With LDA, we obtain for InAg4Sn in C2/m (on the lattice of AuAg4Sn) a DOS within ~0.2 eV of E$_F$ of 0.297 states/eV per atom.

With AM05+SOC, we obtain for B2 TiCu in Pm-3m (on the lattice of TiRu) a DOS within ~0.2 eV of E$_F$ of 1.075 states/eV per atom, a maximum spin magnetic moment on a single atom of 0.547 μ_B and a largest single-atom μ$_{orb}$ (magnitude) of 0.005 μ_B.

With PBEsol, we obtain for V$_2$SiMoC$_4$ in P3m1 (biaxially strained by -1% in the (0001) plane) a DOS within ~0.2 eV of E$_F$ of 0.515 states/eV per atom, a ΔE vs. the undeformed cell of 1.909 meV/atom and an average in-plane stress (tensile positive) of -2.680 GPa.

With HISS+SOC, we obtain for Ta$_2$NbCN$_2$ in Pm (sheared by +4.5% between the [100] and [010] axes) a DOS within ~0.2 eV of E$_F$ of 0.165 states/eV per atom, a ΔE vs. the undeformed cell of 12.65 meV/atom and a shearing stress of 7.780 GPa.

With HSE06, we obtain for CoNi in Pm-3m a DOS within ~0.2 eV of E$_F$ of 0.637 states/eV per atom, a DOS spin polarization near E$_F$ of -65.09 % and a maximum spin magnetic moment on a single atom of 2.163 μ_B. In experiments on CoNi (alloy, Fm-3m), the ordered moment is 1.8 μB (for Co, neutron diffuse scattering).

Calculations on ordered In$_2$S$_{0.5}$Se$_{1.5}$Te in R3m with HSE06+D3(BJ) yield a DOS within ~0.2 eV of E$_F$ of 0.101 states/eV per atom.

Calculations on ZrPdGeSi in Pmn21 with HSE12s yield a DOS within ~0.2 eV of E$_F$ of 0.176 states/eV per atom.

Calculations on CrGa in Cmcm with LDA yield a DOS within ~0.2 eV of E$_F$ of 1.169 states/eV per atom, a ⟨v$_F$⟩ of 2.152 10⁵ m/s, a DOS spin polarization near E$_F$ of 22.06 % and a maximum spin magnetic moment on a single atom of 0.467 μ_B.

Calculations on MoCo in P4/mmm with TPSS yield a DOS within ~0.2 eV of E$_F$ of 0.622 states/eV per atom and a ⟨v$_F$⟩ of 5.463 10⁵ m/s.

Calculations on MgLa$_2$ in I4/mmm with PBEsol yield a DOS within ~0.2 eV of E$_F$ of 1.188 states/eV per atom, a ⟨v$_F$⟩ of 3.476 10⁵ m/s, a direction-averaged Drude plasma frequency of 4.348 eV, an in-plane Drude plasma frequency of 4.676 eV, a bare c-axis plasma frequency ω$_p$,c of 3.604 eV and an orientation-averaged ρλ product of 11.74 10⁻¹⁶ Ω m².

With r2SCAN, we obtain for manganese in R-3m (at 5 GPa) a DOS within ~0.2 eV of E$_F$ of 1.274 states/eV per atom and a ⟨v$_F$⟩ of 3.013 10⁵ m/s.

Calculations on MgZnAl in I4mm with rev-vdW-DF2 yield a DOS within ~0.2 eV of E$_F$ of 0.320 states/eV per atom and a ⟨v$_F$⟩ of 12.06 10⁵ m/s.

With WC, we obtain for Au$_2$Al in I4/mcm (in the unit cell of Au$_2$In) (remark: doubtful) a DOS within ~0.2 eV of E$_F$ of 0.318 states/eV per atom.

Calculations on ZrTi3Ge2 in I4mm with optB88-vdW yield a DOS within ~0.2 eV of E$_F$ of 0.994 states/eV per atom.

Calculations on Zr$_3$CN$_2$ in Immm with SCAN yield a DOS within ~0.2 eV of E$_F$ of 0.275 states/eV per atom.

With BEEF-vdW, we obtain for TaZr$_2$S$_5$Se in P3m1 (in the unit cell of TaMo$_2$S$_5$Se) a DOS within ~0.2 eV of E$_F$ of 0.570 states/eV per atom.

Calculations on MgZrRuAg in P4mm (in the unit cell of MgZrRuRh) with rSCAN yield a DOS within ~0.2 eV of E$_F$ of 0.543 states/eV per atom and a ⟨v$_F$⟩ of 3.963 10⁵ m/s.

Calculations on ordered InAs$_{0.25}$Sb$_{0.75}$ in P3m1 with BEEF-vdW yield a DOS within ~0.2 eV of E$_F$ of 0.053 states/eV per atom.

With PBEsol, we obtain for Mg$_2$Zr$_2$Zn in I4/mmm a DOS within ~0.2 eV of E$_F$ of 0.699 states/eV per atom, a polycrystalline shear modulus in the Voigt-Reuss-Hill approximation of 36.20 GPa, an isotropic Young's modulus in the Voigt–Reuss–Hill (VRH) scheme of 92.77 GPa, a C$_{11}$ of 105.0 GPa, a C$_{12}$ of 57.10 GPa and a C$_{13}$ of 56.30 GPa.

Calculations on TaNb3Se2 in P4mm (+1.5% biaxial strain in the (001) plane) with rVV10 yield a DOS within ~0.2 eV of E$_F$ of 0.637 states/eV per atom, a ΔE vs. the undeformed cell of 8.072 meV/atom and an average in-plane stress (tensile positive) of 4.381 GPa.

With HSE03, we obtain for MgGa$_2$ in P6/mmm a DOS within ~0.2 eV of E$_F$ of 0.268 states/eV per atom and a ⟨v$_F$⟩ of 14.69 10⁵ m/s.

With rVV10, we obtain for Hf$_3$Te$_2$ in I4/mmm (+1.5% [100] uniaxial strain) a DOS within ~0.2 eV of E$_F$ of 0.555 states/eV per atom, a ΔE vs. the undeformed cell of 1.499 meV/atom and a uniaxial stress (tension positive) of 1.269 GPa.

Calculations on Ca$_2$Pt$_2$Ga in Immm (in the unit cell of Ca$_2$Pt$_2$Sn) with AM05 yield a DOS within ~0.2 eV of E$_F$ of 0.455 states/eV per atom.

Calculations on ZrRhPdPt in Pmmm with LDA (VWN) yield a DOS within ~0.2 eV of E$_F$ of 0.768 states/eV per atom and a ⟨v$_F$⟩ of 3.322 10⁵ m/s.